Within HSEsol, the (11-20) face of SnSi5 (space group #156) (4.0 Å film, hydrogen-capped) is found to have an ionization potential of 5.54 eV.
Within GGA-PBE, the (0001) face of β-tin nitride (space group #176) (8.6 Å film) is found to have an ionization potential of 5.81 eV. Measurements on Sn3N4 (Fd-3m) find an ionisation energy of 5.9 eV (film).
The (0 1 0) face of GeSi2N4 (space group #11) (4.4 Å film) was studied in GGA-PBE, where its ionization potential equals 6.05 eV.
The (11-20) face of zinc silicon nitride (ZnSiN2) (space group #156) (13.8 Å film) was studied in HSE06@PBE, where its ionization potential equals 6.00 eV.
The (10-10) face of Sn3SeTe2 (space group #164) (7.6 Å film) was studied in HSE, where its ionization potential equals 5.11 eV.
Within GGA-PBE, the (0 0 1) face of magnesium titanate (MgTiO3) (space group #12) (19.1 Å film) is found to have an ionization potential of 6.56 eV.
A two-dimensional structure of boron nitride (BN) (space group #187) (1 layer) was studied in rev-vdW-DF2, where its ionization potential equals 5.97 eV.
Within GGA-PBE, the (10-10) face of potassium aluminum molybdate (KAlMo2O8) (space group #164) (9.7 Å film) (remark: doubtful: the cell isn't fully relaxed) is found to have an ionization potential of 6.33 eV.